Calculated properties

With CHGNet 0.3.0 (machine-learned potential), we obtain for SrCoCO₂ in P4/mmm, tetragonal a frequency of the lowest Γ-point optical mode (negative values denote imaginary frequencies) of -405.2 cm⁻¹.

Calculations on TiNbCo₆ in P4/mmm, tetragonal with SevenNet-0 (machine-learned potential) yield an elastic constant C44 of 86.41 GPa.

Calculations on SnZnSe₂ in R3̄m, rhombohedral with GGA-PBEsol yield a D(E) averaged from about 0.2 eV below to about 0.2 eV above EF of 0.157 states/eV per atom, an average Fermi velocity of 6.176 10⁵ m/s, a VRH shear modulus G of 22.91 GPa, a modulus of elasticity (Hill average) of 61.61 GPa, an elastic constant C11 of 92.44 GPa and an elastic constant C12 of 52.87 GPa.

Calculations on AlGa₃N₂Sb₂ in Cm, monoclinic with MACE-MPA-0 (machine-learned potential) yield a ΔHf of -0.06 eV per atom.

With GGA-PBE, we obtain for VSi₂ in Cmcm, orthorhombic a ρ of 4.505 g cm⁻³, an average nearest-neighbor distance ⟨dNN⟩ of 2.463 Å, an a-axis lattice constant of 3.404 Å, a cell parameter along the b axis of 13.07 Å, a c lattice constant of 3.550 Å and a mean bond length between the V site and its 10 nearest neighbours of 2.590 Å. Experiment gives VSi2 (hexagonal, P6222) a density of 4.7 g/cm³.

Calculations on Li₂AgNbO₄ in P6̄m2, hexagonal with PET-MAD-S 1.6 (machine-learned potential) yield an atomic volume of 13.0 Å³ per atom.

With revPBE, we obtain for Y₂Sc₅GaN₈ in P4/mmm, tetragonal ((001) biaxial strain, ε = +2%) (remark: doubtful: the gap is so narrow that the bands may be crossed or inverted) a calculated lowest direct band-gap energy E_dir of 0.106 eV.

Calculations on BaYMn2O5 in P4/nmm with PBE+U yield a magnetic moment of 0.00 Bohr magnetons per atom. Experiment gives it a saturation moment per atom of 0.1056 μB (powder, magnetization).